Calculations on Fe$_{19}$Si$_{12}$O$_{48}$ (P$\bar{1}$, no. 2) with r2SCAN+U+rVV10 yield a maximum local magnetic moment of 4.00 Bohr magnetons, a μ_0M_s of 0.03 T and a magnetic energy difference ΔE = E$_{other}$ − E$_{FM}$ (lowest-energy other order) of -60 meV per magnetic atom.

Calculations on EuHfF7 (P21) with r2SCAN+rVV10 yield a formation energy per atom of -4.0 eV atom⁻¹.

With r²SCAN, we obtain for Lu$_3$AlO$_6$ (R$\bar{3}$, no. 148) a magnetic moment per atom of 0.0 μ_B/atom.

Calculations on RuLaBa₂O₆ (C2/m, No. 12) with r²SCAN yield a maximum local magnetic moment of 1.61 Bohr magnetons, a μ_0M_s of 0.00 T and a magnetic energy difference ΔE = E$_{other}$ − E$_{FM}$ (lowest-energy other order) of -33 meV per magnetic atom. In the lab, it shows an ordered moment of 1.96 μB (for Ru, give or take 0.1, by neutron diffraction).